- Mo₂W₂S₅Se₃ [No. 6], -1.2% uniaxial strain along [100]: GFN1-xTB (tight binding) volume per atom 17.9 Å3/atom
- rock-salt indium mononitride [No. 225]: rev-vdW-DF2 volume per atom 12.8 Å3/atom; vs lab value: InN (P63mc): volume = 15.39 Å³/atom (diffraction)
- ZrTe2 [P-3m1], at 2 GPa: PBE+D3(BJ) volume per atom 27.0 Å3/atom
- CeTe [Fm-3m]: PW91 volume per atom 32.1 Å3/atom; vs lab value: volume = 31.95 Å³/atom (diffraction)
- Na2Pt [P63/mmc]: GGA-PBE volume per atom 21.7 Å3/atom
- Ni₃PtFe₈ [No. 164], +0.75% uniaxial strain along [0001]: EAM (force field) volume per atom 11.7 Å3/atom
- PtLaSi [No. 109]: GGA-PBE volume per atom 22.3 Å3/atom
- cubic lead(II) titanate, started as Pm-3m: PET-OMat-S (machine-learned potential) volume per atom 12.5 Å3/atom; vs lab value: PbTiO3 (P4mm): volume = 12.62 Å³/atom (298 K, diffraction)
- antiperovskite AlTi₃N, -0.75% biaxial strain in the (001) plane: WC volume per atom 13.6 Å3/atom
- InBiAu [No. 216]: GGA-PBEsol volume per atom 26.0 Å3/atom
- zinc tin trioxide [No. 62]: GGA-PBEsol volume per atom 11.1 Å3/atom
- InAlNSb [R3m], -2% biaxial strain in the (0001) plane: MACE-MPA-0 (machine-learned potential) volume per atom 21.6 Å3/atom
- LaZnSbO [P4/nmm]: GGA-PBE volume per atom 21.8 Å3/atom
- rutile-type tellurium(IV) oxide: SevenNet-l3i5 (machine-learned potential) volume per atom 14.8 Å3/atom; vs lab value: volume = 14.50 Å³/atom (diffraction)
- CsGeBrI₂ [No. 123]: r²SCAN volume per atom 39.5 Å3/atom
- GeSn₄C [No. 44]: GGA-PBE volume per atom 26.9 Å3/atom
- PbSb [No. 191]: r²SCAN volume per atom 30.5 Å3/atom
- ScCsTl₂F₆ [No. 87], at 2 GPa: r²SCAN volume per atom 19.2 Å3/atom
- LaPt [Cmcm]: PET-MAD-S 1.6 (machine-learned potential) volume per atom 25.1 Å3/atom
- Tb11Ni4In9 [Cmmm]: GGA-PBE volume per atom 24.0 Å3/atom
- TaNb₂ZrSi₈ [No. 21]: GGA-PBE volume per atom 15.2 Å3/atom
- Zn₆SeS₂Te₃ [No. 157]: Stillinger-Weber (force field) volume per atom 24.7 Å3/atom
- Ag3In [P-3m1]: LAK volume per atom 21.0 Å3/atom; vs lab value: Ag3In (Pm-3m): volume = 17.79 Å³/atom (diffraction)
- WTa₄N₅ [No. 187]: GGA-PBEsol volume per atom 10.5 Å3/atom